{"compound": "In2AgCa", "space_group": "R3m, no. 160", "method": "PET-OMAD-S (machine-learned potential)", "formation energy [eV per atom]": -0.29}
{"compound": "NiWO4", "space_group": "P2/c", "measured": "ordered moment 2.25 μB (for Ni, by neutron diffraction, on a single crystal)", "method": "r²SCAN+rVV10", "remark": "not the ground state", "highest spin magnetic moment among all atomic sites [μ_B]": 1.671}
{"compound": "ZnAu", "space_group": "P213, no. 198", "measured": "ZnAu (Pm-3m): resistivity 7.9 μΩ cm (298 K)", "method": "DFT (r2SCAN)", "ρ(300 K) [μΩ-cm]": 12.2}
{"compound": "PdV", "space_group": "Pmma, no. 51", "system": "+1.5% axial strain in the [100] direction", "method": "rev-vdW-DF2", "V/N [Å3/atom]": 14.1}